{"compound": "NaGeAs", "space_group": "R3m", "method": "PBE0", "computed smallest direct gap [eV]": 1.843}
{"compound": "B5N4P", "space_group": "I-4", "method": "LDA", "computed smallest direct gap [eV]": 3.672}
{"compound": "Ga3Tl3SeS2Te3", "space_group": "P1", "system": "at a pressure of 1 GPa", "method": "revPBE0", "computed smallest direct gap [eV]": 1.462}
{"compound": "Sc2O3", "space_group": "R-3", "measured": "Sc2O3 (Ia-3): band gap = 5.9 eV (single crystal)", "method": "LDA", "computed smallest direct gap [eV]": 4.139}
{"compound": "CsYIn2I4Br2", "space_group": "P1", "system": "+1% uniaxial strain along [001]", "method": "PBEsol", "computed smallest direct gap [eV]": 2.338}
{"compound": "PdBaF6", "space_group": "Fm-3m", "method": "GW (G₀W₀@r²SCAN)", "computed smallest direct gap [eV]": 6.478}
{"compound": "Cd3Mg2S4Se", "space_group": "Imm2", "system": "(001) biaxial strain, ε_∥ = +1.5%, ε_⊥ = 0", "method": "HSEsol", "computed smallest direct gap [eV]": 2.413}
{"compound": "Li3PSe4", "space_group": "Pmn21", "system": "at a pressure of 6 GPa", "method": "r²SCAN+D3(BJ)", "computed smallest direct gap [eV]": 2.323}
{"compound": "Al3InP2As2", "space_group": "R3m", "system": "at a pressure of 6 GPa", "method": "SOGGA", "computed smallest direct gap [eV]": 1.881}
{"compound": "Ca2Ge3O8", "space_group": "C2/m", "method": "HISS+SOC", "computed smallest direct gap [eV]": 6.417}
{"compound": "MgAcSiBr", "space_group": "R-3m", "method": "RS-DDH", "computed smallest direct gap [eV]": 1.724}
{"compound": "SnMg2GeN4", "space_group": "Pmn21", "method": "LDA", "computed smallest direct gap [eV]": 1.499}
{"compound": "Sb2GaN2As", "space_group": "P3m1", "method": "HSE06", "computed smallest direct gap [eV]": 1.132, "shear modulus (Hill average) [GPa]": 23.65, "Young's modulus (Hill average) [GPa]": 64.77, "elastic constant C11 [GPa]": 128.1, "elastic constant C12 [GPa]": 114.5, "elastic constant C13 [GPa]": 33.26}
{"compound": "AlBAs2", "space_group": "P-4m2", "system": "+1% biaxial strain parallel to (001)", "method": "RS-DDH", "computed smallest direct gap [eV]": 1.270}
{"compound": "GaScN2", "space_group": "P2/m", "system": "(100) biaxial strain, ε_∥ = +2.4%, ε_⊥ = 0", "method": "RS-DDH", "computed smallest direct gap [eV]": 2.169}
{"compound": "delafossite GaCuO2", "measured": "GaCuO2 (Pna21): optical gap = 1.47 eV (at an unstated temperature, by diffuse reflectance, on a powder)", "method": "PBEsol", "computed smallest direct gap [eV]": 1.659}
{"compound": "AlAuTe2", "space_group": "I-42d", "method": "HSEsol", "computed smallest direct gap [eV]": 1.041}
{"compound": "NbAlO4", "space_group": "I-4m2", "method": "TASK", "computed smallest direct gap [eV]": 2.657}
{"compound": "B2PSb", "space_group": "R3m", "system": "+4.5% biaxial strain parallel to (0001)", "method": "HSE06", "computed smallest direct gap [eV]": 1.495}
{"compound": "Ga2Se2Te", "space_group": "I41md", "method": "r²SCANh", "computed smallest direct gap [eV]": 2.777}
{"compound": "In3AlPAs3", "space_group": "Cm", "method": "PBE0", "computed smallest direct gap [eV]": 1.646}
{"compound": "Rb2K2HgP2", "space_group": "R-3m", "method": "HSE06", "computed smallest direct gap [eV]": 1.591}
{"compound": "In4AlAs5", "space_group": "R3m", "system": "on the lattice of In4AlP5", "method": "HSE06", "computed smallest direct gap [eV]": 1.304}
{"compound": "B3As2Sb", "space_group": "I-4m2", "method": "GLLB-SC", "computed smallest direct gap [eV]": 1.284}
{"compound": "AlGa4YN6", "space_group": "P3m1", "method": "PBEsol", "computed smallest direct gap [eV]": 1.878}
{"compound": "CaSiTeO6", "space_group": "P-6c2", "system": "+3% uniaxial strain along [0001]", "method": "revM06", "computed smallest direct gap [eV]": 7.700}
{"compound": "Na2SiSeO6", "space_group": "R3", "system": "on the lattice of Na2SiTeO6", "method": "HSE06", "computed smallest direct gap [eV]": 4.291}
{"compound": "alpha-GeTe", "system": "+1% uniaxial strain parallel to [11-20]", "method": "HSE06", "computed smallest direct gap [eV]": 1.068}
{"compound": "LaHBrI", "space_group": "R3m", "system": "at a pressure of 1.5 GPa", "method": "r²SCAN+D3(BJ)", "computed smallest direct gap [eV]": 3.666}
{"compound": "MgMn2O8", "space_group": "P-3m1", "method": "ωB97X", "computed smallest direct gap [eV]": 7.797}
{"compound": "Y2W2Se9", "space_group": "P-1", "method": "r2SCAN", "computed smallest direct gap [eV]": 0.502}
{"compound": "SrSiO3", "space_group": "Pm-3m", "system": "+3% uniaxial strain along [110], other dimensions held", "method": "LC-ωPBE", "computed smallest direct gap [eV]": 10.56}